{"compound": "MgMnSi2N4", "space_group": "Pc", "method": "PBE", "magnetic moment [Bohr magnetons per atom]": 0.0}
{"compound": "LaNb₂VO₆", "space_group": "Amm2", "method": "r2SCAN", "formation enthalpy [eV/atom]": -3.0}
{"compound": "CsPrBi2", "space_group": "R-3m", "method": "PBE", "remark": "4f moments left out", "magnetic moment [Bohr magnetons per atom]": 0.0}
{"compound": "SrCoN", "space_group": "P4₂/mmc", "method": "r2SCAN", "largest atom-resolved magnetic moment [Bohr magnetons]": 1.44, "J_s [T]": 0.00, "absolute DOS spin polarization at E_F [%]": 0.0, "lowest energy among non-FM spin configurations, referenced to FM [meV per magnetic atom]": -303.1}
{"compound": "antifluorite K₂Te", "method": "r2SCAN", "magnetic moment [Bohr magnetons per atom]": 0.0}
{"compound": "RbAgF₆", "space_group": "R3̄", "method": "r2SCAN", "D_calc [g/cm3]": 4.08, "energy above the lowest-energy combination of other phases [meV atom⁻¹]": -41, "cohesive energy E_c [eV/atom]": 2.63}
{"compound": "Na₂PtS₂", "space_group": "Cmc2₁", "method": "r2SCAN+rVV10", "D_calc [g/cm3]": 5.16, "energy above the lowest-energy combination of other phases [meV atom⁻¹]": -23, "cohesive energy E_c [eV/atom]": 3.92}
{"compound": "Li4GeS4", "space_group": "P-1", "method": "r2SCAN", "magnetic moment [Bohr magnetons per atom]": 0.0}
{"compound": "PbF2", "space_group": "P4/nmm", "method": "HSE06", "calculated E_g [eV]": 5.2, "observed": "PbF2 (cubic, Fm-3m): band gap 5.0 eV"}
{"compound": "OsSi₃P₃H", "space_group": "Cmc2₁", "method": "HSE06", "calculated E_g [eV]": 2.4}
{"compound": "WMoCl₆", "space_group": "C2", "method": "r2SCAN+U+rVV10", "D_calc [g/cm3]": 4.22, "energy above the lowest-energy combination of other phases [meV atom⁻¹]": 0}
{"compound": "InF", "space_group": "Fm3̄m", "method": "PBE", "D_calc [g/cm3]": 5.10, "energy above the lowest-energy combination of other phases [meV atom⁻¹]": 157, "cohesive energy E_c [eV/atom]": 3.26}
{"compound": "NpGa₂", "space_group": "P6/mmm", "method": "r2SCAN", "formation enthalpy [eV/atom]": -0.5}
{"compound": "Fe(OH)3", "space_group": "Pm", "method": "r2SCAN+rVV10", "largest atom-resolved magnetic moment [Bohr magnetons]": 3.92, "J_s [T]": 0.00, "lowest energy among non-FM spin configurations, referenced to FM [meV per magnetic atom]": -128}
{"compound": "CoAlBO₄", "space_group": "I4̄", "system": "double counting: following, kelvin: 600", "method": "PBEsol+DMFT at 600 K", "magnetic-ion character at the poorer band edge in DMFT, set to 0 if gapless or if a wide band determines the gap [%]": 90, "mean long-time local moment on cobalt in dynamical mean-field theory [Bohr magnetons]": 2.9}
{"compound": "TaWS", "space_group": "P4/nmm", "method": "PBE", "D_calc [g/cm3]": 12.38, "energy above the lowest-energy combination of other phases [meV atom⁻¹]": 204, "cohesive energy E_c [eV/atom]": 6.95, "DOS at the Fermi level [per eV per atom]": 0.76}
{"compound": "Li₂Ta₂N₃", "space_group": "P6₃/mmc", "method": "r2SCAN", "mean atomic volume [Å^3/atom]": 10}
{"compound": "L12 Mn₃Ge", "method": "r2SCAN", "compression modulus [GPa]": 84, "observed": "Mn3Ge (hexagonal kagome, antiferromagnetic, P63/mmc): bulk modulus 65.9 GPa (single crystal, 300 K, resonant ultrasound spectroscopy)"}
{"compound": "Cr₃TeBr₆Cl", "space_group": "P3m1", "method": "r2SCAN+rVV10", "D_calc [g/cm3]": 4.64, "cohesive energy E_c [eV/atom]": 3.21}
{"compound": "TaMoC", "space_group": "P21212", "system": "no spin", "method": "r2SCAN", "mean atomic volume [Å^3/atom]": 13}
{"compound": "Ni₂Al₂O₅", "space_group": "Pmma", "method": "r2SCAN+U", "D_calc [g/cm3]": 5.00, "energy above the lowest-energy combination of other phases [meV atom⁻¹]": 36}
{"compound": "NaCuTe", "space_group": "P4/nmm", "method": "r2SCAN+rVV10", "D_calc [g/cm3]": 5.37, "energy above the lowest-energy combination of other phases [meV atom⁻¹]": 30, "cohesive energy E_c [eV/atom]": 3.16}
{"compound": "MgS2O6", "space_group": "R-3", "method": "PBE", "D_calc [g/cm3]": 2.43, "energy above the lowest-energy combination of other phases [meV atom⁻¹]": 24, "cohesive energy E_c [eV/atom]": 4.54}
{"compound": "Li7P5", "space_group": "P-43m", "method": "LAK", "mean atomic volume [Å^3/atom]": 16}